Calculated properties

At the PET-MAD-S 1.6 (machine-learned potential) level, C5Si7 (Cm) shows a bulk modulus of 159 GPa.
At the MS2 level, W₃ZrO₈ (P1) shows a calculated band gap of 0.00 eV.
At the MACE-MPA-0 (machine-learned potential) level, WC-type NbN (P-6m2) (remark: without LO-TO splitting) shows a top optical phonon of 547 cm-1.
At the GGA-PBEsol level, PtNi (P2) shows a net moment of 0.52 μB/atom. As measured, PtNi (disordered, Fm-3m) has a saturation moment per atom of 0.25 μB (disordered, vibrating sample magnetometer).
At the GGA-PBEsol level, NbTa₂N₃ (Imm2) (-0.75% axial strain in the [010] direction) shows a density of states within about 0.4 eV of the Fermi level of 0.086 states/eV per atom, an energy relative to the unstrained cell of 1.549 meV/atom and a uniaxial stress, positive in tension of -6.021 GPa.
According to GGA-PBE, rock salt GaSb has a volume of 24.3 Å³/atom.
According to GGA-PBEsol, rhombohedral AlLaO₃ (+1.5% axial strain in the [11-20] direction) has a volume of 10.9 Å³/atom. Experiment gives unstrained AlLaO3 (R-3c) a volume of 11.05 Å³/atom (diffraction).
At the r²SCAN level, Pb₂CoMnY₂ (P-4m2) shows a density of states at the Fermi level of 0.771 states/eV per atom, a spin polarisation near the Fermi level of -50.43 % and a largest spin moment on one atom of 3.816 μB.
At the GGA-PBEsol level, CoCu2Ga (P4mm) (on the lattice of CoCu2Al) shows a net moment of 0.06 μB/atom.
According to AM05, ordered Sn₀.₅Si₀.₅O₂ (P2) (remark: doubtful) has a hole mass (harmonic mean over directions) of 5.284 m_e.
At the MACE-MPA-0 (machine-learned potential) level, InB₆P₂Sb₅ (R3m) (remark: without LO-TO splitting) shows a top optical phonon of 572 cm-1.
According to MS2, a sheet of Ge4S5Se3 (remark: doubtful) has an electron affinity of 5.56 eV.
According to r²SCAN, PtTi₃Si₄ (Pm) has a density of states within about 0.2 eV of the Fermi level of 0.570 states/eV per atom.
According to DFT-LDA, AlGaIn₂Sc₄N₈ (Cm) (+3% axial strain in the [010] direction) has a calculated smallest direct gap of 1.022 eV.
According to SevenNet-l3i5 (machine-learned potential), YC6 (Pm-3m) has a volume of 9.2 Å³/atom.
At the GGA-PBEsol level, ZrHf₃C₂N₂ (I4/mmm) (-2.25% (001) biaxial strain) shows a volume of 11.5 Å³/atom.